Computed values

IrCoCl6 in C2, monoclinic | DFT (LDA) | computed band-gap energy: 0.68 eV
CdSiCS in P3m1, trigonal | RPBE+D3 | computed band-gap energy: 0.71 eV
CsGaS2-mC16 in C2/c, (001) surface, 13.8 Å film | PBEsol+D3 | computed band-gap energy: 2.75 eV
beta-gallium selenide, isolated sheet, thickness of 3 layers | HSE06@PBE | computed band-gap energy: 2.00 eV [observed: GaSe (P63/mmc): band gap 2.3 eV (film, 3 layers, 77 K, scanning tunnelling spectroscopy)]
(111) vacancy-ordered double perovskite cesium platinum iodide surface, 19.5-Å-thick slab | HSE06@PBE | computed band-gap energy: 1.43 eV [observed: bulk Cs2PtI6 (Fm-3m): optical gap 1.3 eV (powder, UV-vis-NIR with integrating sphere)]
(110) chalcopyrite-type zinc tin antimonide surface, 8.9-Å-thick slab | HSE03 | computed band-gap energy: 0.44 eV [observed: bulk ZnSnSb2 (chalcopyrite, I-42d): band gap 0.4 eV]
GaP in R-3m, (0001) surface, 12.9 Å film | WC | computed band-gap energy: 0.00 eV [observed: bulk GaP (F-43m): band gap 2.26 eV (approximate)]
Al4P3As in Cm, (010) surface, 5.9 Å film | PBE0@PBE (remark: doubtful: the step to a band edge, which was taken from another method's bands, may not hold here) | computed band-gap energy: 1.69 eV
Hg3Mg5Cd2S8TeSe in Pm, monoclinic | r²SCANh | computed band-gap energy: 1.33 eV
CaBe2CS in P3m1, (11-20) surface, 6.9 Å film | DFT-PBEsol | computed band-gap energy: 1.97 eV
(100) ZnCd2S2Se surface in I-4m2, tetragonal, 6.1-Å-thick slab | HSE06@PBE | computed band-gap energy: 2.41 eV
WSSe in R3m, rhombohedral, isolated sheet, 1-layer slab | LDA+SOC | computed band-gap energy: 1.41 eV [observed: WSSe (R3m): optical gap 1.77 eV (film, 1 layer, 295 K, micro-photoluminescence peak)]
(100) NiCoTi2Si2 surface in Pmn2_1, orthorhombic, 3.7-Å-thick slab | PW91 | computed band-gap energy: 0.00 eV
ilmenite-type sodium niobate | revPBE | computed band-gap energy: 4.12 eV [observed: NaNbO3 (Pbcm): band gap 3.48 eV]
RuNiSi2 in Pmn21 | rVV10 | computed band-gap energy: 0.00 eV
sodium bismuth fluoride (NaBiF4) in R-3m, rhombohedral, (11-20) facet, 8.0-Å-thick slab | DFT-r2SCAN | computed band-gap energy: 4.83 eV
W4S3O5 in Cm, monoclinic | PBE+D3(BJ) | computed band-gap energy: 1.07 eV
(10-10) wurtzite indium phosphide surface in P6_3mc, hexagonal, 10.9-Å-thick slab | HSE03 | computed band-gap energy: 1.51 eV [observed: InP (P63mc): band gap 1.42 eV (nanostructure, 300 K, photoluminescence)]
(110) zinc-blende gallium arsenide surface, 8.1-Å-thick slab | DFT (LDA) | computed band-gap energy: 0.86 eV [observed: bulk GaAs (zincblende, F-43m): band gap 1.4 eV]
PbCl2-type calcium fluoride | HSE06@PBE | computed band-gap energy: 9.63 eV [observed: CaF2 (fluorite, Fm-3m): band gap 12.0 eV]
wurtzite cadmium selenide | DFT-PBE | computed band-gap energy: 0.53 eV [observed: band gap 1.7 eV (bulk)]
wurtzite AlSb in P63mc, (10-10) surface, 11.4 Å film | HSE06@PBE | computed band-gap energy: 1.60 eV [observed: bulk AlSb (F-43m): band gap 1.6 eV (300 K)]
SnCN2H5I3 in Amm2, orthorhombic | GLLB-SC | computed band-gap energy: 0.69 eV
(11-20) PbTh surface in R-3m, rhombohedral, 3.5-Å-thick slab | r²SCAN+SOC | computed band-gap energy: 0.00 eV